DFT results

Zr3Si3N8 [R3] was studied in PBEsol, where its volume equals 11.6 Å³ per atom.
Within vdW-DF-cx, hexagonal NiSe (-2% biaxial strain in the (11-20) plane) is found to have a volume of 15.2 Å³ per atom. Experimentally, unstrained NiSe (P63/mmc) has a volume of 15.51 Å³/atom (diffraction).